Computed values

wurtzite MgO (space group P63mc), (10-10) surface, 14.3 Å film by SevenNet-0 (machine-learned potential) → surface energy 1.27 J/m^2; vs experiment: MgO (Fm-3m): mean surface energy = 1 J/m² (298 K, in vacuum or inert gas)
Y$_{2}$VPO$_{8}$ (space group #119) by r²SCAN → harmonic mean of the directional hole effective masses 4.457 m₀
CoNiGeSi (space group Pmc21), (010) surface, 11.6 Å film by PBEsol → work function φ 4.42 eV
altaite (PbTe), neutral lead antisite on the tellurium site (Pb$_{\mathrm{Te}}$), 32-atom cell by PBEsol → average outward displacement of the defect's nearest neighbors 0.013 Å, maximum atomic displacement in the host lattice 0.013 Å
LiIrGa2 (space group Fm-3m), Sn substituting for Ga, 1 in 16 by r²SCAN → unit-cell edge length a 6.066 Å, mean dopant-site bond length (CN = 8) 2.691 Å, atomic volume change ΔΩ/Ω$_{0}$ 1.828 %
CdHg$_{3}$SeTe$_{3}$ (space group #160) by PET-MAD-S 1.6 (machine-learned potential) → average volume per atom 33.9 Å^3/atom
Na$_{2}$BiNbO$_{6}$ (space group #225) by PBEsol → calculated band-gap energy 0.97 eV
BaNCSCl(010) (space group #11), 11.4 Å film by optB86b-vdW → calculated direct band gap 3.989 eV
SnS$_{2}$(110) (space group #205), 6.8 Å film by PBE → IP 5.30 eV; vs experiment: SnS2 (P-3m1): ionisation energy = 6.44 eV (single crystal, 300 K, slight surface contamination, possible band bending, XPS)
HfSSe (space group #186), 2D slab, 2 layers by PBE+D3(BJ) (remark: doubtful) → IP 6.25 eV
6H-PbI$_{2}$, 2D slab, 3 layers by HSE06@PBE → calculated band-gap energy 2.96 eV; vs experiment: PbI2 (R-3m): band gap = 2.8 eV (film, 2 layers, scanning tunnelling spectroscopy)
orthorhombic PdGe by revPBE (remark: doubtful: it includes the strain energy of another functional's geometry) → heat of formation -0.39 eV atom⁻¹
MgZn4S5 (space group R3m), (11-20) surface, 7.8 Å film by PBE → average nearest-neighbor distance 2.307 Å, slab thickness between the outermost nuclei 6.364 Å, shortest interatomic distance 2.267 Å
Cs$_{3}$KAg$_{4}$O$_{4}$ (space group #44) by LDA → largest normal-mode wavenumber at the simulation cell's Brillouin-zone center 531.5 cm^-1, mixing energy relative to CsAgO and KAgO in the I4/mmm structure 15.98 meV/atom
3R-MoTe$_{2}$, 2D slab, 3 layers by rSCAN (remark: doubtful) → electron affinity (EA) 4.05 eV; vs experiment: MoTe2 (P63/mmc): electron affinity = 4.14 eV (film, 5.6 nm, UPS valence edge combined with the Tauc gap)
KSbSe$_{2}$(001) (space group #13), 18.8 Å film by HSE06@PBE → IP 5.32 eV
Mg$_{2}$Ag(001) (space group #139), 10.1 Å film by WC (remark: doubtful: it includes the strain energy of another functional's geometry) → surface energy 0.76 J/m^2
pyrite FeS$_{2}$(001), 5.3 Å film by PBE (remark: doubtful: it includes the strain energy of another functional's geometry) → surface energy 1.24 J/m^2
1T-NiTe2 (space group P-3m1), (10-10) surface, 16.6 Å film by PBEsol → calculated band-gap energy 0.00 eV; vs experiment: bulk NiTe2 (P-3m1): band gap = 0 eV (a metal, no gap)
Sn$_{2}$SbCl(11$\bar{2}$0) (space group #166), 6.7 Å film by PBE → work function φ 4.24 eV
CsRbPt$_{3}$S$_{4}$(110) (space group #42), 5.5 Å film by PBE → electron affinity (EA) 3.07 eV
MnCoS2 (space group P-3m1), (10-10) surface, 5.7 Å film by PBEsol → net spin moment 0.34 μ_B/atom
In$_{4}$GaAlAsP$_{5}$ (space group #8) by PET-OMAD-S (machine-learned potential) → average volume per atom 24.0 Å^3/atom
Ag$_{2}$CuIn(11$\bar{2}$0) (space group #156), 4.5 Å film by PBE → calculated band-gap energy 0.00 eV